Formula & Symmetry & System & experimental value & Functional & Volume [A^3/atom] \\
\hline
tetragonal ZrGeSi$_{2}$O$_{8}$ & I$\bar{4}$ & (001) plane strained biaxially by -0.75% & - & SevenNet-0+D3(BJ) (machine-learned potential) & 9.3 \\
monoclinic Pt$_{3}$Co$_{5}$Si$_{8}$ & Cm & - & - & DFT (PBE) & 13.1 \\
ThC12 & Fm-3m & - & - & AM05 & 7.2 \\
tetragonal ordered Sn$_{0.5}$Si$_{0.5}$O$_{2}$ & I4$_{1}$/a & - & - & DFT (PBE) & 10.1 \\
NiO & R-3m & - & NiO (Fm-3m): volume 9.08 Å³/atom (diffraction) & DFT-LDA & 8.4 \\
monoclinic Al$_{3}$B$_{4}$N$_{7}$ & Cm & at 2 GPa & - & rVV10 & 10.6 \\
orthorhombic ordered Cd$_{0.5}$Zn$_{0.5}$Te & Pmm2 & (001) plane strained biaxially by +0.5% & - & DFT (PBE) & 32.9 \\
rhombohedral HfTi$_{4}$C$_{2}$N$_{3}$ & R3m & (0001) plane strained biaxially by +1% & - & r2SCAN meta-GGA & 10.4 \\